[DFT-HSE06] Mg9In2N8 in C2: computed least direct gap = 1.72 eV
[DFT-r2SCAN] Co8 Cu3 Li4 Sb4 Sc3 Sn6 Zr7 in Cm, no. 8: computed least direct gap = 0.61 eV
[HSE06+D3] Cd1 In1 Sb1 Te1 in R3m, no. 160: computed least direct gap = 1.00 eV, computed band gap with spin-orbit coupling = 0.74 eV, density = 5.91 g/cm³, energy above competing phases = 21 meV/atom
[r²SCAN+rVV10] F1 O2 V1 in C2/m, no. 12: computed least direct gap = 1.92 eV
[DFT-HSE06] low-pressure Mg3BN3: computed least direct gap = 2.59 eV, density = 2.41 g/cm³, energy above competing phases = 38 meV/atom; vs measured: density 2.39 g/cm³ (hexagonal, Mg3BN3(I), low-pressure phase)
[DFT-HSE06] In3 Ir5 Pt1 S4 Sn1 in P2, no. 3: computed least direct gap = 0.85 eV, density = 11.47 g/cm³
[DFT-HSE06] Cs2 Pd3 Se4 in Fmmm, no. 69: computed least direct gap = 2.14 eV, computed band gap with spin-orbit coupling = 1.83 eV
[DFT-HSE06] Ag2 Cd1 Ge1 S4 in I-4, no. 82: computed least direct gap = 1.97 eV; vs measured: Ag2 Cd1 Ge1 S4 (Pna21): band gap 2.32 eV (UV/vis/NIR diffuse reflectance)
[DFT-HSE06] ferroelectric orthorhombic ZrO2: computed least direct gap = 5.64 eV; vs measured: ZrO2 (monoclinic, P21/c): smallest direct gap 5.3 eV (electron energy loss spectroscopy)
[DFT-HSE06] Ga2AlSe2S2 in P63/mmc: computed least direct gap = 2.63 eV
[DFT-HSE06] Ag1 Ga2 H1 O4 in Pmn21, no. 31: computed least direct gap = 2.98 eV, computed band gap with spin-orbit coupling = 2.85 eV
[DFT-HSE06] Lu1 O2 Tl1 in R-3m, no. 166: computed least direct gap = 2.14 eV, computed band gap with spin-orbit coupling = 1.80 eV
[DFT-r2SCAN] RbAlP2 in P212121: computed least direct gap = 2.03 eV, computed band gap with spin-orbit coupling = 1.91 eV
[DFT-r2SCAN] KAlO2 in I-42d: computed least direct gap = 4.87 eV
[DFT-HSE06] corderoite (Hg3S2Cl2): computed least direct gap = 3.16 eV, computed band gap with spin-orbit coupling = 3.12 eV; vs measured: optical gap 3.2 eV
[r²SCANh] Bi2O3 in P21212: computed least direct gap = 3.33 eV, density = 8.60 g/cm³, energy above competing phases = 34 meV/atom; vs measured: Bi2O3 (monoclinic, P21/c): density 9200 kg/m³, or 9.2 g/cm³; Bi2O3 (β, tetragonal, P-421c): band gap 2.58 eV
[DFT-r2SCAN] Ga1 In1 S2 in I4/mcm, no. 140: computed least direct gap = 0.29 eV
[r²SCAN+U] α-Zn3V2O8: computed least direct gap = 3.15 eV; vs measured: band gap 2.96 eV (powder, UV-vis absorption edge with integrating sphere)
[DFT-HSE06] C2 Si1 Th1 in P21/c, no. 14: computed least direct gap = 1.88 eV, computed band gap with spin-orbit coupling = 1.51 eV
[DFT-HSE06] Bi1 O6 Ra1 Te1 Tl1 in F-43m, no. 216: computed least direct gap = 2.74 eV
[DFT-HSE06] Ir1 S1 Sb1 in Pca21, no. 29: computed least direct gap = 2.34 eV
[DFT-HSE06] Ca2 Pb1 Sn1 Te4 in R-3m, no. 166: computed least direct gap = 1.73 eV, computed band gap with spin-orbit coupling = 1.11 eV
[r²SCANh] In2WO6 in P321: computed least direct gap = 4.06 eV, density = 7.73 g/cm³
[DFT-HSE06] Be2 S1 Se3 Zn2 in C2, no. 5: computed least direct gap = 3.58 eV
[DFT-HSE06] NaGaSi2O6 in Pbca: computed least direct gap = 6.43 eV
[DFT-HSE06] F1 Li3 Te1 in Pm-3m, no. 221: computed least direct gap = 3.60 eV, computed band gap with spin-orbit coupling = 3.58 eV
[DFT-HSE06] WZ AlAs: computed least direct gap = 2.55 eV, computed band gap with spin-orbit coupling = 2.29 eV; vs measured: AlAs (F-43m): smallest direct gap 2.9 eV (300 K), band gap 2.16 eV (298 K)
[DFT-HSE06] Ba1 H2 I1 La1 O1 in P4/nmm, no. 129: computed least direct gap = 4.55 eV, computed band gap with spin-orbit coupling = 3.92 eV
[DFT-HSE06] I7 Rb3 Zr2 in Amm2, no. 38: computed least direct gap = 0.71 eV
[DFT-HSE06] BiScO4 in P2/c: computed least direct gap = 2.63 eV, computed band gap with spin-orbit coupling = 2.64 eV
[DFT-HSE06] La1 N6 P3 in Pa-3, no. 205: computed least direct gap = 4.77 eV
[r²SCAN+rVV10] Al2 Ba1 Ga1 Li1 N4 in P42/m, no. 84: computed least direct gap = 2.69 eV